DFT results

When cubic SrNbO3 is calculated with GGA-PBE, the cell volume per atom is 13.4 Å³/atom. When SrNbO3 (Pnma) is measured, the volume is 13.07 Å³/atom (diffraction).
When Rb4Si2GeCS2 (space group Cm) (under uniaxial strain of +2.4% in the [100] direction) is calculated with PBEsol+D3(BJ), the cell volume per atom is 25.9 Å³/atom.
We ran PBE+U on LiBaMnF6 (space group Cc) and found that its cell volume per atom is 15.5 Å³/atom.
When HfZr3O8 (space group P-4m2) ((001) in-plane biaxial strain of +1.6%) is calculated with r²SCAN, the cell volume per atom is 11.5 Å³/atom.
We ran GGA-PBE on BaCo2CN (space group Fmmm) and found that its cell volume per atom is 17.4 Å³/atom.
We ran MACE-MPA-0 (machine-learned potential) on NaGe5 (space group P-421m) (+2% uniaxial strain along [110]) and found that its cell volume per atom is 22.1 Å³/atom.
We ran GGA-PBE on InAlN2 (space group Pmc21) and found that its cell volume per atom is 13.1 Å³/atom.
When VTaO4 (space group Cmc21) (external pressure of 10 GPa) is calculated with SevenNet-0 (machine-learned potential), the cell volume per atom is 11.5 Å³/atom.
We ran GGA-PBE on GaSc3O6 (space group R-3) and found that its cell volume per atom is 12.0 Å³/atom.
We ran LDA on Sr2ZrRuO6 (space group P4/mmm) (remark: doubtful) and found that its cell volume per atom is 12.7 Å³/atom.
When K3NaS2O8 (space group P-3m1) is calculated with GGA-PBEsol, the cell volume per atom is 14.5 Å³/atom. When it is measured, the volume is 14.59 Å³/atom (diffraction).
We ran SevenNet-0 (machine-learned potential) on Hf2Au3Ga3 (space group Amm2) (remark: doubtful: it relaxed to a cell whose proportions differ from the given one's by over 8%) and found that its cell volume per atom is 18.0 Å³/atom.